Computed values

HSE06 predicts that tetragonal ordered Ba$_{0.5}$Ca$_{1.5}$La (P4/mmm) has a calculated E$_g$ of 0.00 eV.
HISS gives cubic Ti$_6$PdPt (Pm$\bar{3}$) (+2.25% biaxial strain in the (110) plane) a calculated E$_g$ of 0.00 eV.
PBEsol gives monoclinic Ca$_2$Pb$_3$O$_8$ (C2/m) (at 5 GPa) a calculated E$_g$ of 1.31 eV.
HSE06 predicts that trigonal boron monoselenide (P$\bar{3}$m1) has a calculated E$_g$ of 2.76 eV.
B3PW91 predicts that monoclinic CuVO$_3$ (Cm) has a calculated E$_g$ of 2.31 eV.
HSE06 predicts that orthorhombic ordered In$_{0.8}$Ga$_{0.2}$Sb (Imm2) has a calculated E$_g$ of 0.28 eV. As measured, In0.8Ga0.2Sb (alloy, F-43m) has a band gap of 0.23 eV (polycrystal, 300 K, electrical and optical).
rev-vdW-DF2 predicts that CsKCd2SPo2 (Cm) (+2.4% biaxial strain in the (001) plane) has a calculated E$_g$ of 0.86 eV.
HSE06 gives GaAl4PAs4 (Imm2) (at 6 GPa) a calculated E$_g$ of 1.98 eV.
MS0 gives Cd2Ge (Fm-3m) a calculated E$_g$ of 0.00 eV.
r²SCAN gives monoclinic Cs$_2$ScGaTe$_4$ (C2) a calculated E$_g$ of 2.18 eV.
PBEsol gives tetragonal ordered Sn$_{0.125}$Ge$_{0.125}$Si$_{0.75}$ (P$\bar{4}$2m) (+2.4% biaxial strain in the (001) plane) (remark: doubtful: the gap is so narrow that the bands may be crossed or inverted) a calculated E$_g$ of 0.13 eV.
MS-B86bl predicts that rhombohedral ordered In$_{0.5}$Ga$_{0.5}$P$_{0.5}$As$_{0.5}$ (R3m) (-4.5% biaxial strain in the (0001) plane) (remark: doubtful: the gap is so narrow that the bands may be crossed or inverted) has a calculated E$_g$ of 0.11 eV.
HSE06 predicts that trigonal Pt$_3$Au$_2$ (P$\bar{3}$m1) (+3% biaxial strain in the (11-20) plane, other dimensions held) has a calculated E$_g$ of 0.00 eV.
HSEsol predicts that hexagonal iron monogermanide (P6/mmm) (-3.6% uniaxial strain along [1-100]) has a calculated E$_g$ of 0.00 eV. In the lab, unstrained FeGe (hexagonal kagome (CoSn type), P6/mmm) shows a band gap of 0 eV (metallic, no gap).
HSE06 gives cubic strontium tin oxide (Pm$\bar{3}$m) (at 10 GPa) a calculated E$_g$ of 3.95 eV. In experiments on SrSnO3 (perovskite, Pnma) at ambient pressure, the optical gap is 4.06 eV.
r2SCAN+D4 gives InGa5Se5S (Cm) (at 4 GPa) a calculated E$_g$ of 1.18 eV.
HSE06 gives trigonal Sc$_2$HfCu$_2$ (P$\bar{3}$m1) (on the lattice of Sc2HfIr2) a calculated E$_g$ of 0.00 eV.
r²SCAN predicts that TeO3 (R-3c) (+1.6% uniaxial strain along [0001], other dimensions held) (remark: doubtful: two programs disagree under PBEsol) has a calculated E$_g$ of 1.76 eV. In the lab, unstrained TeO3 (VF3-type rhombohedral (phase I, beta-TeO3), R-3c) shows a band gap of 3.25 eV (powder).
HSE06 gives LiY2AuO2Te2 (P-4m2) (+1.6% uniaxial strain along [100]) a calculated E$_g$ of 1.36 eV.
DD-r2SCANH gives rhombohedral SrCd$_3$C$_4$N$_8$ (R$\bar{3}$m) a calculated E$_g$ of 4.45 eV.
HSE12s gives Cu2CdGeSSe3 (Cm) (external pressure of 3 GPa) a calculated E$_g$ of 1.37 eV.
PBEsol gives Sc2InAlN4 (Pm) (-1% uniaxial strain along [010]) a calculated E$_g$ of 1.89 eV.
r2SCAN+rVV10 gives tetragonal LiCaN (P4$_2$/mmc) a calculated E$_g$ of 1.50 eV.
HSE06 predicts that monoclinic LaCoAl (C2/m) has a calculated E$_g$ of 0.00 eV.